DFT results

ottemannite Sn$_2$S$_3$ (No. 62) by GW (G0W0@r2SCAN) → calculated E$_g$^dir 1.56 eV, quasiparticle renormalization factor Z at the VBM 0.76, spectral weight of the quasiparticle peak at the CBM 0.78, bandgap calculated with spin–orbit coupling (SOC) 1.45 eV, calculated E$_g$^dir (with SOC) 1.56 eV; vs measured: band gap 1.14 eV (powder, optical measurement)
CaBi$_2$ZrO$_6$ (No. 146) by r2SCAN → cell volume per atom 15.1 Å³/atom
K$_3$La$_2$PuS$_6$ (No. 12) by HSE06 → calculated bandgap 2.63 eV
Fr$_3$Pu$_2$Cl$_8$ (No. 2) by r2SCAN+U → average Bader volume per Fr atom 44.5 Å3, average Bader volume per Pu atom 22.9 Å3, average Bader volume per Cl atom 36.7 Å3